Simulation summary

Within DFT (LDA), Sb3Al2P3As2 (R3m) (remark: doubtful: it includes the strain energy of another functional's geometry) is found to have a formation enthalpy of 0.05 eV atom⁻¹.
UPt4Ag (F-43m) was studied in MS1 (remark: doubtful: the cells may be in different spin or electronic states, so their differences needn't come from the stated change), where its formation enthalpy equals -0.51 eV atom⁻¹.
HfGeO4 (I41/a) was studied in DFT-PBEsol, where its formation enthalpy equals -2.75 eV atom⁻¹.
Zr2Nb2Ge3 (C2/m) was studied in hybrid DFT (HSE06), where its formation enthalpy equals -0.53 eV atom⁻¹.
Sr2Ca3Ir2 (C2/m) was studied in optB86b-vdW (remark: doubtful: it includes the strain energy of another functional's geometry), where its formation enthalpy equals -0.27 eV atom⁻¹.
Co2HfGe2 (I4/mmm) was studied in rVV10, where its formation enthalpy equals -0.29 eV atom⁻¹.
Ag3TlHfS4 (P-43m) was studied in WC (remark: doubtful: it includes the strain energy of another functional's geometry), where its formation enthalpy equals -0.56 eV atom⁻¹.
Within optB86b-vdW, Ta4Ru2NiAl9 (P4mm) (remark: doubtful: it includes the strain energy of another functional's geometry) is found to have a formation enthalpy of -0.23 eV atom⁻¹.
Nb2VCr2N5 (R3m) was studied in MACE-MPA-0 (machine-learned potential), where its formation enthalpy equals -0.76 eV atom⁻¹.
Within revTPSS, TaWCN (P3m1) (remark: doubtful: it includes the strain energy of another functional's geometry) is found to have a formation enthalpy of -0.38 eV atom⁻¹.
Within SCAN+rVV10, CsCl-type PdIn is found to have a formation enthalpy of -0.55 eV atom⁻¹. Experimentally, it has a formation enthalpy of -122.8 kJ/mol (powder, 320 K, liquid-tin solution calorimetry).
C12H12N2Te2 (P-1) was studied in PET-MAD-S 1.6+D3(BJ) (machine-learned potential), where its formation enthalpy equals 0.01 eV atom⁻¹.
In2TeS4 (C2/m) was studied in PET-OMat-S+D3(BJ) (machine-learned potential), where its formation enthalpy equals -0.44 eV atom⁻¹.
Ti2Ge2Te7 (C2/m) was studied in DFT-PBEsol, where its formation enthalpy equals -0.22 eV atom⁻¹.
AuCuIn (P-6m2) was studied in DFT (LDA) (remark: doubtful: it includes the strain energy of another functional's geometry), where its formation enthalpy equals 0.01 eV atom⁻¹.
Within OFR2, ScAlSi2 (P-3m1) is found to have a formation enthalpy of -0.34 eV atom⁻¹.
Within AM05, SrPdAs (P-6m2) is found to have a formation enthalpy of -0.98 eV atom⁻¹.
Within DFT (r2SCAN), Be4ZnTe5 (I-4m2) is found to have a formation enthalpy of -0.47 eV atom⁻¹.
Within hybrid DFT (HSE06), RbHg2AlTe4 (I222) is found to have a formation enthalpy of -0.58 eV atom⁻¹.
Within DFT (r2SCAN), NbSb (P213) is found to have a formation enthalpy of -0.23 eV atom⁻¹.
La2ScAlO6 (R-3) was studied in DFT (r2SCAN), where its formation enthalpy equals -3.77 eV atom⁻¹.
Within DFT (r2SCAN), Fe7Co2 (P-3m1) (remark: doubtful: it includes the strain energy of another functional's geometry) is found to have a formation enthalpy of -0.09 eV atom⁻¹.
Within DFT (LDA), IrRh2CoAl4 (R-3m) (remark: doubtful: it includes the strain energy of another functional's geometry) is found to have a formation enthalpy of -0.92 eV atom⁻¹.
Sn3Pt2S10 (P-3m1) was studied in rev-vdW-DF2, where its formation enthalpy equals -0.50 eV atom⁻¹.
Within DFT-PBEsol, Pb3SnHgS5 (R3m) is found to have a formation enthalpy of -0.43 eV atom⁻¹.
Ca2BiTaO6 (Amm2) was studied in rSCAN (remark: doubtful: it includes the strain energy of another functional's geometry), where its formation enthalpy equals -2.66 eV atom⁻¹.
Within PET-OMAD-S (machine-learned potential), Ta4W2Mo3 (P-3m1) is found to have a formation enthalpy of -0.14 eV atom⁻¹.
Sn3S5Te (P3m1) was studied in TM (remark: doubtful: it includes the strain energy of another functional's geometry), where its formation enthalpy equals -0.47 eV atom⁻¹.
Within DFT-PBEsol, Sc2MnNi3 (Cmmm) is found to have a formation enthalpy of -0.30 eV atom⁻¹.
Mn2IrN (P-6m2) was studied in hybrid DFT (HSE06) (remark: doubtful: it includes the strain energy of another functional's geometry), where its formation enthalpy equals 0.76 eV atom⁻¹.
Within DFT (LDA), AgIn3As2Te2 (P-4m2) is found to have a formation enthalpy of -0.20 eV atom⁻¹.
Zr2Cu2GeSiSb2 (P-4m2) was studied in r²SCAN+SOC, where its formation enthalpy equals -0.45 eV atom⁻¹.